Computed values

Within PET-MAD-S 1.6 (machine-learned potential), InPb2SbO6 (space group P4/mmm) is found to have an atomic volume of 14 Å³/atom.

Within DFT (PBEsol), Si2GeO6 (space group C2) (ε_biax = -3% in the (001) plane) is found to have a total energy per atom referenced to zero strain of 6.551 meV atom⁻¹ and an average in-plane normal stress (+ tensile, − compressive) of -2.550 GPa.

Al4PAs2Sb (space group P3m1) was studied in PET-MAD-S 1.6 (machine-learned potential), where its arithmetic mean of the Voigt and Reuss shear moduli equals 36.85 GPa, its polycrystalline Young's modulus (Hill) equals 93.15 GPa, its elastic stiffness constant C11 equals 116.0 GPa, its elastic stiffness constant C12 equals 44.94 GPa, its elastic stiffness constant C13 equals 31.75 GPa and its elastic stiffness constant C33 equals 143.6 GPa.

2H-GaCuO2 (ε_biax = +3% in the (0001) plane) was studied in PET-MAD-S 1.6 (machine-learned potential), where its atomic volume equals 11 Å³/atom. Measurements on unstrained GaCuO2 (R-3m) find a volume of 11.32 Å³/atom (diffraction).

Within DFT (r2SCAN), Ge3N4 (space group I-43d) is found to have a ΔE_f of -0.1 eV per atom. As measured, Ge3N4 (phase not stated) has a formation enthalpy of -67 kJ/mol (298 K).

the lithium chromium iron oxide Li3CrFe2O6 (space group C2/m) was studied in PBE+U, where its max. atomic spin moment m_s equals 4.270 μ_B.

Within DFT (PBEsol), defect chalcopyrite In2CdTe4 (ε_[001] = +0.8%, uniaxial) (remark: without LO-TO splitting) is found to have a highest Γ-point phonon frequency of 174 cm^-1. When unstrained In2CdTe4 (I-42m) is measured, the highest zone-centre phonon is 169 cm⁻¹ (infrared reflectivity).

Within DFT (PBE), ordered Ta0.5Nb0.5O2 (space group Cmmm) is found to have an atomic volume of 12 Å³/atom.

MnPtCoPd intermetallic (space group P4mm) (with the lattice vectors of MnFeCoPd) was studied in DFT (r2SCAN), where its DOS within ~0.2 eV of E_F equals 0.806 states/eV per atom, its average Fermi velocity equals 2.760 10⁵ m/s, its spin polarization near the Fermi level equals -69.44 % and its max. atomic spin moment m_s equals 3.815 μ_B.

the molybdenum chromium boride MoCrB8 (space group C2/m) (ε_[010] = +1.6%, uniaxial) was studied in DFT (PBEsol), where its unit cell dimension a equals 7.409 Å, its lattice parameter b equals 2.935 Å, its c-axis lattice parameter equals 7.387 Å, its density equals 4.901 g/cm3, its ⟨d_NN⟩ equals 1.827 Å and its shortest B–neighbor distance in the first coordination shell equals 1.742 Å.

Within DFT (r2SCAN), wurtzite BN (ε_biax = +2% in the (0001) plane) is found to have a total energy per atom referenced to zero strain of 15.44 meV atom⁻¹ and an average in-plane normal stress (+ tensile, − compressive) of 20.07 GPa.

the titanium molybdenum rhenium telluride TiMo2ReTe8 (space group P-6m2) was studied in DFT (r2SCAN), where its DOS within ~0.4 eV of E_F equals 0.331 states/eV per atom.